Crystal  Space group  System  measured  Theory  Remark  Result
MgGeN$_2$  I$\bar{4}$2d, #122  -  -  DFT (PBEsol)  -  Debye characteristic temperature from elastic data 617.0 K
La2NiN2  I4/mmm  -  -  HSE12  -  lowest ω$_{opt}$(Γ) (< 0 if imaginary) 107.0 1/cm
Hf$_2$SiN  Immm, #71  -  -  hybrid DFT (HSE06)  -  V/N 15.2 Å3/atom
GaAlBP3  C2221  -  -  TASK  -  hole effective mass m$_h$* harmonically averaged over directions 0.318 m_0
VPt$_3$  Pm$\bar{3}$m, #221  -  -  DFT (PBEsol)  -  lowest ω$_{opt}$(Γ) (< 0 if imaginary) 114.5 1/cm
LuPd$_2$Ga$_2$  I4/mmm, #139  -  -  WC  -  computed energy gap 0.00 eV
CsCoS$_2$  Immm, #71  -  -  DFT (PBEsol)  -  DOS within ~0.2 eV of E$_F$ 0.673 states/eV per atom; spin polarization P close to the Fermi level -33.60 %; Hill shear modulus 8.50 GPa; Young's modulus (Voigt–Reuss–Hill average) 22.75 GPa; largest local spin magnetic moment μ$_{spin}$ 0.455 μB; polycrystalline Poisson's ratio ν (Hill average) 0.338
Zn$_2$TiSe$_2$S$_2$  Fmm2, #42  -  -  PET-OMat-S (machine-learned potential)  -  lowest ω$_{opt}$(Γ) (< 0 if imaginary) 62.08 1/cm
LaRhSn$_3$  I4mm, #107  -  -  DFT (PBEsol)  -  bulk modulus 85 GPa
MoO$_3$-II  -  -  a = 3.954, b = 3.687, c = 7.095 Å (on the paper's own axes); MoO3 (molybdite, Pnma): density = 4.72 g/cm³  r²SCAN+rVV10  -  cell length a 3.906 Å; lattice constant b 3.677 Å; length of lattice vector c 7.074 Å; crystal density 4.840 g/cc; average nearest-neighbour interatomic distance 1.755 Å; β (conventional cell) 103.6 deg
PbRuTeO6  P312  at 5 GPa  -  vdW-DF2  without LO-TO splitting  highest Γ-point phonon frequency 609 1/cm
Si$_2$Te  Cmcm, #63  at 2 gigapascals  -  DFT (LDA)  -  V/N 23.4 Å3/atom
KLiZrF$_6$  P312, #149  -  -  DFT (LDA)  -  V/N 14.8 Å3/atom
Zr$_6$C  P$\bar{3}$1m, #162  -  -  PET-MAD-S 1.6 (machine-learned potential)  -  bulk modulus 88 GPa
GaAlNP  P3m1, #156  -  -  r²SCAN-L  -  V/N 15.2 Å3/atom
YCoAl$_2$  Cmcm, #63  -  -  DFT (PBEsol)  -  λ$_{ep}$ 0.425; average distance an electron travels between collisions at 300 K 3.899 nm